DFT results

Within r²SCAN, tetragonal AgAlSe₂ in P4̄m2 (-1.5% isotropic strain within the (001) plane) is found to have a V/N of 24.2 A^3/atom. Experimentally, unstrained AgAlSe2 (I-42d) has a volume of 23.83 Å³/atom (diffraction).